Computed values

AlAs₂In₂Sb in #156, (0001) biaxial strain, ε = -1.6% | PBEsol (remark: without LO-TO splitting) | highest zone-center phonon frequency 341 cm⁻¹
Ga4AlP5 in R3m, -0.75% biaxial strain in the (0001) plane | LDA | lattice constant a 3.794 Å | lattice constant c 46.98 Å | density 3.920 g/cm³ | mean distance to the nearest neighbour 2.329 Å | shortest distance from Ga to its first shell of neighbours 2.327 Å | longest distance from Ga to its first shell of neighbours 2.340 Å
Hf₂O₆Ti in #139, P = 16 GPa | PBE | calculated band gap 1.61 eV
BP in #194 | r²SCAN+rVV10 | formation energy -0.07 eV per atom [experiment: BP (cubic, F-43m): formation enthalpy = -27.6 kcal/mol (298 K)]
AgAl in #59 | r2SCAN | volume 16.3 Å³ per atom [experiment: AgAl (R-3m): volume = 17.18 Å³/atom (diffraction)]
SnGe3Se4 in Pm, +1.5% uniaxial strain along [010] | HSE06@PBE | calculated band gap 1.09 eV
Hf₂P in #189 | r2SCAN | volume 17.7 Å³ per atom
BrSSb in #62, (010) biaxial strain, ε = +2% | PBE+D3(BJ) | calculated band gap 1.71 eV [experiment: unstrained BrSSb (Pnma): band gap = 2.22 eV]
ordered MnSe₀.₅Te₀.₅ in #187 | LDA (remark: doubtful) | density of states within about 0.2 eV of the Fermi level 0.153 states/eV per atom
LiAuO in Fddd, -1.5% uniaxial strain along [100] | HSE06@PBE | calculated band gap 1.41 eV
YLuSi2O7 in C2 | RPBE | calculated smallest direct gap 5.172 eV
ordered AlP₀.₅As₀.₅ in #160 | PBE (remark: doubtful: it includes the strain energy of another functional's geometry) | energy relative to the Cm order 4.161 meV/atom
Sr2MnO4 in I4/mmm | PET-OMat-S (machine-learned potential) (remark: not the ground state) | volume 13.4 Å³ per atom [experiment: volume = 12.80 Å³/atom (diffraction)]
AsIn₃NSb in #156, P = 1 GPa | PBEsol | density of states within about 0.4 eV of the Fermi level 0.153 states/eV per atom
MnGa4 in Im-3m | PBE | largest spin moment on one atom 1.093 μB [experiment: ordered moment = 0.8 μB (cubic PtHg4 type, for Mn, 1.5 K, neutron powder diffraction)]
Al₂GaInSb₄ in #1, Cm-ordered, unlike-pair fraction 46% | PBEsol | calculated band gap 0.20 eV
theta-Al₂O₃ | PBE | calculated smallest direct gap 4.735 eV [experiment: Al2O3 (R-3c): band gap = 9.0 eV]
KLiTa2Se6 in R3 | PBE | hole mass (harmonic mean over directions) 0.994 m_e
ordered In₀.₅Al₀.₅N in #187 | GW (G0W0@PBE) | calculated smallest direct gap 2.181 eV [experiment: In0.5Al0.5N (alloy, wurtzite, P63mc): optical gap = 2.56 eV (film, sputtered on sapphire, degenerate n-type 10^20-10^21 cm-3, Burstein-Moss shifted)]
cubic perovskite O₃PbTi | PBE0 | calculated band gap 3.43 eV
NiO in #166 | r2SCAN | largest spin moment on one atom 1.572 μB [experiment: ordered moment = 2 μB (rhombohedral, for Ni, neutron diffraction)]
ordered Mg₀.₅Zn₀.₅O in #166, (0001) biaxial strain, ε = +1.5% | PBE | volume 10.1 Å³ per atom
Cs2CuAlCl6 in P4/mmm, on the lattice of Cs2CuAlBr6 | revPBE | density of states within about 0.2 eV of the Fermi level 0.053 states/eV per atom
AgLuO₂ in #141 | SevenNet-0 (machine-learned potential) | formation energy -2.24 eV per atom